DFT results

Crystal, Space group, Case, Method, Atomic volume [A^3/atom], experiment
delta-niobium nitride, -, -, DFT-PBE, 10.8, volume 10.52 Å³/atom (diffraction)
intermetallic TiW2, Cmmm, +0.75% biaxial strain in the (001) plane, DFT-PBE, 16.2, -
NaZnCO3F, P-6m2, -, MACE-MPA-0+D3(BJ) (machine-learned potential), 11.8, -
intermetallic Au2Ni3Sn2, C2/m, -, DFT-PBE, 17.5, -
Ga6N5P, P-6m2, -, PET-OMat-S+D3(BJ) (machine-learned potential), 17.1, -
Fe3Rh3AsP2, Pm, +2.25% uniaxial strain along [010], DFT-PBE, 13.1, -
ordered Hf0.25Ti0.75O2, Cmmm, -, SevenNet-l3i5+D3(BJ) (machine-learned potential), 11.0, -
ordered TiSe1.5Te0.5, P3m1, +0.5% biaxial strain in the (0001) plane, PBE+D3(BJ), 22.4, -